DFT results

crystal & space group & method & electronic part of the relative permittivity (ε_el) & refractive index n & optical birefringence & electronic zero-frequency reflectivity R(0) & electronic dipole polarizability [Å³ per formula unit] & observed \\
\hline
BiSrTeO6 & P-31c, no. 163 & HSE06 & 3.94 & 1.98 & 0.374 & 0.109 & 16.6 & - \\
Sm2Cu(SO4)2(TeO3)2 & P-1 & HSE06 & 3.28 & 1.81 & 0.113 & 0.083 & 29.9 & - \\
Al2AuCuTe4 & I-4, no. 82 & HSE06 & 8.52 & 2.92 & 0.021 & 0.240 & 38.6 & - \\
melilite-type ZnCa2Si2O7 & - & HSE06 & 2.77 & 1.66 & 0.008 & 0.062 & 13.5 & refractive index 1.657 (at 589 nm, along c) \\